DFT results

| Compound | Symmetry | System | Functional | Remark | Result | lab value |
|---|---|---|---|---|---|---|
| Ca2Ti2SnO8 | C2/m | - | DFT (PBEsol) | - | mean electronic relative permittivity 4.402; long-wavelength refractive index (mean over directions) 2.098 | - |
| InAlCu2SeSTe2 | No. 1 | - | DFT (r2SCAN) | - | density 5.281 g/cm³; mean distance to the nearest neighbour 2.417 Å; lattice constant a 5.849 Å; lattice constant b 5.880 Å; lattice constant c 7.116 Å; mean distance from Al to its 4 nearest neighbours 2.494 Å | - |
| RbC2N2Br | No. 12 | under biaxial strain of -1.5% in the (001) plane | GW (G₀W₀@HSE06) | - | calculated band gap 8.61 eV | - |
| Cu8SF6 | No. 148 | - | PET-MAD-S 1.6 (machine-learned potential) | - | volume 12.8 Å³ per atom | - |
| wurtzite InN | P63mc | +3% uniaxial strain along [1-100] | PET-OMat-S (machine-learned potential) | - | volume 16.3 Å³ per atom | unstrained InN (P63mc): volume 15.39 Å³/atom (diffraction) |
| In2ScGaN4 | No. 8 | - | PET-OMAD-S (machine-learned potential) | - | volume 11.5 Å³ per atom | - |
| SnHgCuNaSe4 | No. 82 | under biaxial strain of +2.4% in the (110) plane | DFT (r2SCAN) | - | volume 28.2 Å³ per atom | - |
| Zn4Si | No. 87 | - | DFT-LDA | - | energy of formation 0.16 eV per atom | - |
| NbBrCl | No. 156 | constrained to the VBrCl lattice | HSE06+D3(BJ) | doubtful: a missing or small moment may come from starting with too little spin, or none | lowest optical phonon at the zone centre (negative if imaginary) 174.9 cm⁻¹ | - |
| Ga2Ag2La | No. 139 | - | SevenNet-l3i5 (machine-learned potential) | doubtful: it relaxed to a cell whose proportions differ from the given one's by over 8% | volume 21.6 Å³ per atom | - |
| Zr2S | No. 194 | uniaxial strain ε = -1.5% along [0001] | r2SCAN+SOC | - | volume 20.3 Å³ per atom | - |
| CoMo2Nb3 | No. 123 | - | HISS | - | calculated band gap 0.00 eV | - |
| LaAgPdAu | Pmmm | - | TPSS | - | density of states within about 0.2 eV of the Fermi level 0.460 states/eV per atom; mean Fermi velocity 6.000 10⁵ m/s | - |
| Nb2S | No. 129 | - | rev-vdW-DF2 | without LO-TO splitting | top optical phonon 309 cm⁻¹ | - |
| Ta2HfC3 | No. 71 | - | DFT (r2SCAN) | - | density of states within about 0.2 eV of the Fermi level 0.263 states/eV per atom | - |
| VAlO4 | No. 216 | - | DFT (PBEsol) | - | lowest optical phonon at the zone centre (negative if imaginary) 25.94 cm⁻¹; mean electronic relative permittivity 2.567; long-wavelength refractive index (mean over directions) 1.602; birefringence (extraordinary less ordinary index) 0.000 | - |